Computed values

ScCuSi [P-62m]; GGA-PBE; mass density 4.83 g/cm3; formation energy ΔEcp relative to the most competing phases -57 meV atom⁻¹; energy of cohesion 4.74 eV per atom; electronic DOS g(EF) 0.18 per eV per atom [expt.: density = 4.85 g/cm³ (Fe2P type, X-ray density, X-ray powder diffraction)]
Ta4C3O2 [R-3m]; r2SCAN+rVV10; formation energy -1.3 eV per atom
NaCu2GeTe4 [I-42m]; r²SCAN; mass density 5.19 g/cm3; formation energy ΔEcp relative to the most competing phases 81 meV atom⁻¹; energy of cohesion 2.97 eV per atom; electronic DOS g(EF) 0.96 per eV per atom
Yb4Ge2O [I4/mmm]; r²SCAN (remark: the magnetic order is undecided); total magnetic moment per atom 0.0 μB per atom
CdPtF6 [R-3]; r2SCAN+rVV10; total magnetic moment per atom 0.0 μB per atom
Na3Ca2Ir3O12 [P-62m]; GGA-PBE; largest local moment 0.47 Bohr magnetons; net magnetization 0.06 T; Fermi-level spin polarization magnitude 28 %; FM stabilisation energy against the most favourable competing order -0.9 meV per magnetic atom
PdSi2Se5 [Amm2]; optB86b-vdW; volume 25 Å³/atom
K2Ag4Se3 [P-4m2]; GGA-PBE; volume 45 Å³/atom [expt.: K2Ag4Se3 (C2/m): volume = 24.69 Å³/atom (diffraction)]